At the PBE+D3(BJ) level, monoclinic GaB<sub>5</sub>N<sub>3</sub>Sb<sub>3</sub> (space group C2, No. 5) (at 3 GPa) shows a volume per atom of 16.6 A^3/atom.

According to PBE+D3(BJ), trigonal LaLuO<sub>3</sub> (space group P3m1, No. 156) has a calculated band gap of 4.24 eV. Experimentally, LaLuO3 (perovskite, Pnma) has an optical gap of 5.6 eV.

According to EAM (force field), monoclinic TaMo<sub>7</sub> (space group C2/m, No. 12) (at 16 GPa) has a volume per atom of 15.0 A^3/atom.

According to PBE+D3(BJ), hexagonal Mg<sub>2</sub>SbTe<sub>2</sub> (space group P6<sub>3</sub>/mmc, No. 194) (remark: doubtful) has a density of electronic states g(E) within roughly 0.2 eV on either side of the Fermi level of 0.829 states/eV per atom.

At the PBE level, rhombohedral CrTaC<sub>2</sub> (space group R-3m, No. 166) (NM calculation) shows a volume per atom of 9.9 A^3/atom.

According to PBEsol, Rb2TaNbO6 (space group Fm-3m) (on the lattice of K2TaNbO6) has an electron effective mass of 0.38 mₑ.

At the r²SCAN level, orthorhombic Sn<sub>2</sub>ZrSiO<sub>6</sub> (space group Amm2, No. 38) (using the Ge<sub>2</sub>ZrSiO<sub>6</sub> cell parameters) shows a calculated band gap of 2.31 eV.

According to PBE, monoclinic TiVO<sub>4</sub> (space group P2<sub>1</sub>/c, No. 14) has a smallest first-neighbour distance of oxygen of 1.915 Å and a longest center-to-vertex distance in the O coordination polyhedron of 1.989 Å.

At the SCAN level, monoclinic Li<sub>3</sub>SbNi<sub>2</sub>O<sub>6</sub> (space group C2/m, No. 12) (C2/m-ordered, unlike-pair fraction 56%) shows a net magnetic moment μ of 0.33 μ_B/atom.

At the LDA level, rhombohedral Nb<sub>2</sub>CN (space group R-3m, No. 166) (biaxially strained by +3.6% in the (0001) plane) shows a length of lattice vector a of 3.221 Å, a c-axis length of 29.44 Å, a theoretical density of 7.978 g/cc, a mean nearest-neighbour distance of 2.218 Å, a smallest first-neighbour distance of niobium of 2.207 Å and a longest center-to-vertex distance in the Nb coordination polyhedron of 2.246 Å.

According to PET-OMAD-S+D3(BJ) (machine-learned potential), HfAsI (space group P3m1) (+1% biaxial strain in the (0001) plane) has an energy difference ΔE with respect to the unstrained lattice of 1.701 meV/atom and an average in-plane stress (σ<sub>xx</sub> + σ<sub>yy</sub>)/2 (tensile > 0) of 1.048 GPa.

According to LAK, trigonal BaSr<sub>2</sub>Mn<sub>3</sub>O<sub>9</sub> (space group P-3m1, No. 164) (remark: not the ground state; doubtful: it includes the strain energy of another functional's geometry) has an E<sub>form</sub> of -2.56 eV/atom.

According to optB88-vdW, Rh (space group Fm-3m) has a volume per atom of 14.1 A^3/atom. In the lab, Rh (Fm-3m) shows a volume of 13.75 Å³/atom (diffraction).

According to PBE+D3, tetragonal Ag<sub>2</sub>ClBr (space group P4/nmm, No. 129) has an E<sub>form</sub> of -0.56 eV/atom.

According to PBE, orthorhombic Ba<sub>2</sub>Hf<sub>2</sub>O<sub>5</sub>S (space group Pmmm, No. 47) (at 6 GPa) has a length of lattice vector a of 4.124 Å, a lattice parameter b of 4.684 Å, a c-axis length of 8.289 Å, a theoretical density of 7.712 g/cc, a mean nearest-neighbour distance of 2.261 Å and a smallest first-neighbour distance of oxygen of 2.041 Å.

According to MACE-MPA-0 (machine-learned potential), trigonal BaCd<sub>2</sub>PSb (space group P3m1, No. 156) has a K<sub>0</sub> of 44 GPa.

According to PBE, hexagonal Pd<sub>3</sub>V<sub>2</sub>Sb<sub>4</sub> (space group P6<sub>3</sub>/mmc, No. 194) has an E<sub>form</sub> of -0.30 eV/atom.

According to SCAN, GeSi2O6 (space group C222) has a calculated band gap of 5.16 eV.

According to PBE, cubic BaF<sub>2</sub> (-3% equibiaxial strain in (110), other strain components zero) has a static relative permittivity of 7.2. When unstrained BaF2 (Fm-3m) is measured, the static permittivity is 7.3 (at 2 MHz).

According to GFN1-xTB (tight binding), CuAu-ordered Ga2PAs (space group P-4m2) (-0.8% biaxial strain in the (001) plane) has an energy difference ΔE with respect to the unstrained lattice of 0.957 meV/atom and an average in-plane stress (σ<sub>xx</sub> + σ<sub>yy</sub>)/2 (tensile > 0) of -0.824 GPa.

According to PBE, tetragonal K<sub>3</sub>Re<sub>2</sub>OBr<sub>10</sub> (space group I4/mmm, No. 139) (-1% [001] uniaxial strain) (remark: doubtful: the average over energy may be far from the value at the Fermi level itself, and can even change the other way) has a density of electronic states g(E) within roughly 0.4 eV on either side of the Fermi level of 0.334 states/eV per atom and a spin polarisation of the electronic states near the Fermi level of -38.19 %.

According to r²SCAN, trigonal Ce<sub>2</sub>S<sub>2</sub>Te (space group P-3m1, No. 164) has a net magnetic moment μ of 0.40 μ_B/atom.

At the PBEsol level, M'-YTaO4 (space group P2/c) (-1.2% biaxial strain in the (001) plane) shows a calculated minimum direct band gap of 4.381 eV. In experiments on unstrained YTaO4 (C2/c), the band gap is 5.0 eV (transmittance).

At the r²SCAN level, orthorhombic VHf<sub>2</sub>NbO<sub>8</sub> (space group Cmm2, No. 35) shows a largest atomic spin magnetic moment of 1.739 Bohr magnetons.

According to SevenNet-l3i5 (machine-learned potential), monoclinic SnGeSi (space group C2/m, No. 12) has a volume per atom of 25.8 A^3/atom.

At the PBE+U level, rhombohedral Li<sub>2</sub>ReMoO<sub>6</sub> (space group R-3, No. 148) shows a density of electronic states g(E) within roughly 0.2 eV on either side of the Fermi level of 0.450 states/eV per atom.

At the r²SCAN level, orthorhombic YAgSTe (space group Pmm2, No. 25) (biaxially strained by -1% in the (001) plane) (remark: doubtful) shows an electron effective mass of 0.47 mₑ.

At the PBE+D3(BJ) level, TiPtS2Se2 (space group P2/m) (on the lattice of SnPtS2Se2) shows a lowest optical phonon frequency at Γ (imaginary shown as negative) of -113.9 cm⁻¹.

At the SevenNet-0+D3(BJ) (machine-learned potential) level, tetragonal CdHg<sub>4</sub>Se<sub>5</sub> (space group I-4m2, No. 119) shows a volume per atom of 29.4 A^3/atom.

According to r²SCAN, orthorhombic perovskite BaPbO<sub>3</sub> (-1.5% [100] uniaxial strain) has a longest center-to-vertex distance in the O coordination polyhedron of 2.183 Å and a mean transverse normal strain of 0.382 %.

At the PBEsol level, rhombohedral NaNbO<sub>3</sub> (space group R3c, No. 161) shows a volume per atom of 11.9 A^3/atom. As measured, it has a volume of 11.93 Å³/atom (84 K, diffraction).

At the optB88-vdW level, monoclinic Hf<sub>2</sub>CN (space group C2/m, No. 12) (C2/m ordered phase) shows a density of electronic states g(E) within roughly 0.4 eV on either side of the Fermi level of 0.300 states/eV per atom.